Formula & Space group & System & Theory & Remark & Result & experiment \\
\hline
Ta3CN2 & Imm2 & +3% biaxial strain in the (001) plane, other dimensions held & MACE-MPA-0 (machine-learned potential) & - & energy relative to the unstrained structure 35.95 meV per atom; average in-plane stress (σxx + σyy)/2 (tensile > 0) 15.51 GPa & - \\
tetragonal SnSi3Ge4 & P-4m2 & - & HSE06@PBE & - & calculated energy gap 0.84 eV & - \\
orthorhombic GeSiO4 & Cmmm & +0.8% biaxial strain in the (001) plane & GGA-PBEsol & - & lattice parameter a 6.111 Å; unit-cell edge length b 6.178 Å; cell length c 2.773 Å; ρ_calc 5.226 g cm⁻³; average distance from each atom to its closest neighbor 1.814 Å; shortest Si–X distance (X in the first shell) 1.797 Å & - \\
TiCoGa5 & P4/mmm & - & GGA-PBE & - & lattice parameter a 4.079 Å; cell length c 6.504 Å; ρ_calc 6.989 g cm⁻³; average distance from each atom to its closest neighbor 2.538 Å; shortest Ga–X distance (X in the first shell) 2.430 Å; longest center-to-vertex distance in the Ga coordination polyhedron 2.884 Å & - \\
tetragonal LaSi2 & I4/mmm & - & GGA-PBEsol & - & DOS within ~0.2 eV of EF 0.486 states/eV per atom; Fermi velocity averaged over the Fermi surface 6.451 10⁵ m/s; intraband plasma frequency ωp (isotropic average) 5.074 eV; ωp (basal plane) 4.953 eV; Drude plasma energy ħω_p along the c axis 5.306 eV; direction-averaged ρλ 14.92 10⁻¹⁶ Ω m² & - \\
orthorhombic CaCuOSe & Cmcm & - & GGA-PBEsol & doubtful: it includes the strain energy of another functional's geometry & ΔHf -1.36 eV per atom & - \\
orthorhombic KLaSi4 & Pmmm & +3% biaxial strain in the (100) plane & MACE-MPA-0 (machine-learned potential) & - & volume 23.3 Å³/atom & - \\
HfO2 & P42/nmc & - & DFT-LDA & - & volume 10.6 Å³/atom & HfO2 (P21/c): volume 11.53 Å³/atom (diffraction) \\